{"formula": "Al3ScYSi2", "sg": "Cm", "xc": "r²SCAN", "interband contribution to ε2 at 3 eV": 21, "interband contribution to ε2 at 5 eV": 9.2}
{"formula": "C18H20N2S2", "sg": "P-1", "expt.": "volume = 10.04 Å³/atom (298 K, diffraction)", "xc": "r²SCAN+rVV10", "average volume per atom [Å³ per atom]": 9}
{"formula": "Pt5Fe", "sg": "Cmmm", "xc": "r²SCAN", "Fe local moment [μB]": 3.56}
{"formula": "YCu4Al8", "sg": "I4/mmm", "xc": "r²SCAN", "formation energy [eV atom⁻¹]": -0.3}
{"formula": "Al2AgSc3", "sg": "P4/mmm", "xc": "r²SCAN", "Re(ε) at 633 nm": -1.8, "ε″(633 nm)": 24}
{"formula": "InCuPd2", "sg": "Pmmn", "xc": "r²SCAN", "Pd 4d orbital occupancy per atom": 9.4, "band center ε_4d − EF of occupied Pd states [eV]": -3.14, "Cu 3d orbital occupancy per atom": 9.8, "band center ε_3d − EF of occupied Cu states [eV]": -2.48, "In 5s orbital occupancy per atom": 1.2, "band center ε_5s − EF of occupied In states [eV]": -6.45}
{"formula": "GaMoZr2", "sg": "P4/mmm", "xc": "r²SCAN", "colour parameter L*": 78, "a*": 2, "b*": 0.00, "colour coordinate C* (CIELAB)": 2}
{"formula": "PdIrSrGe2", "sg": "P4/nmm", "xc": "r²SCAN", "Ir 5d orbital occupancy per atom": 8.2, "band center ε_5d − EF of occupied Ir states [eV]": -2.81, "Pd 4d orbital occupancy per atom": 9.3, "band center ε_4d − EF of occupied Pd states [eV]": -3.45, "Ge 4s orbital occupancy per atom": 1.5, "band center ε_4s − EF of occupied Ge states [eV]": -9.02}
{"formula": "IrCr2", "sg": "Fd-3m", "xc": "r²SCAN", "small-sphere absorption in water over the 400–700 nm range [μm²/μm³]": 7.7, "small-sphere absorption in water over the 700–1350 nm range [μm²/μm³]": 3.3}
{"formula": "ordered Ba2NBr0.5Cl0.5", "sg": "R-3m", "xc": "r²SCAN+rVV10", "average volume per atom [Å³ per atom]": 28}
{"formula": "TlRbTe5", "sg": "Cm", "xc": "r²SCAN+rVV10", "n-type DOS effective mass [m_0]": 0.61, "300 K effective density of conduction-band states NC [per cm³]": 1.2e+19, "CB1–CB2 separation [eV]": 1.07, "effective mass of holes [m_0]": 0.34, "m*_DOS,h [m_0]": 0.37, "valence-band effective DOS at 300 K [per cm³]": 5.7e+18}
{"formula": "NiSc3B7", "sg": "Cmcm", "xc": "r²SCAN", "interband contribution to ε2 at 3 eV": 12, "interband contribution to ε2 at 5 eV": 8.4}
{"formula": "NiSbO2", "sg": "R-3m", "xc": "HSE", "calculated Eg [eV]": 0.0}
{"formula": "CeCrB2O6", "sg": "R-3", "xc": "HSE", "calculated Eg [eV]": 3.6}
{"formula": "PuMn2CsCl8", "sg": "R-3", "xc": "r²SCAN+U", "average volume per atom [Å³ per atom]": 30}
{"formula": "AlAg3Ba", "sg": "Cmcm", "xc": "r²SCAN", "elastic constant C11 [GPa]": 74.5, "elastic constant C12 [GPa]": 47.7, "elastic constant C13 [GPa]": 40.2, "elastic constant C22 [GPa]": 83.0, "elastic constant C23 [GPa]": 33.4, "elastic constant C33 [GPa]": 74.3}
{"formula": "Sc3AsN", "sg": "Cmcm", "xc": "r²SCAN", "bulk elastic modulus [GPa]": 120}
{"formula": "LaFe2Br8", "sg": "Cm", "xc": "r²SCAN+U+rVV10", "formation energy [eV atom⁻¹]": -1.2}
{"formula": "NdRbSeS", "sg": "R3m", "xc": "HSE", "remark": "4f levels left out", "calculated Eg [eV]": 2.8}
{"formula": "Pt4Rh2V", "sg": "C2/m", "xc": "r²SCAN", "mean V Bader volume [Å³]": 9.0, "mean Rh Bader volume [Å³]": 14.2, "mean Pt Bader volume [Å³]": 16.0}
{"formula": "Zn3Ba2As2O2", "sg": "I4/mmm", "xc": "r²SCAN", "n-type DOS effective mass [m_0]": 0.35, "300 K effective density of conduction-band states NC [per cm³]": 5.3e+18, "CB1–CB2 separation [eV]": 0.04, "effective mass of holes [m_0]": 0.44, "m*_DOS,h [m_0]": 1.4, "valence-band effective DOS at 300 K [per cm³]": 4e+19}
{"formula": "AuAg2Mg3Y3", "sg": "P-62m", "xc": "r²SCAN", "Bader partial charge averaged over Y sites [e]": 1.58, "Bader partial charge averaged over Mg sites [e]": 1.31, "Bader partial charge averaged over Ag sites [e]": -2.62, "Bader partial charge averaged over Au sites [e]": -3.42}
{"formula": "ruthenium monoboride", "sg": "P-6m2", "xc": "r²SCAN", "mean Ru Bader volume [Å³]": 13.1, "mean B Bader volume [Å³]": 7.0}
{"formula": "PuNpAc2N6", "sg": "P21/c", "xc": "r²SCAN", "average volume per atom [Å³ per atom]": 16}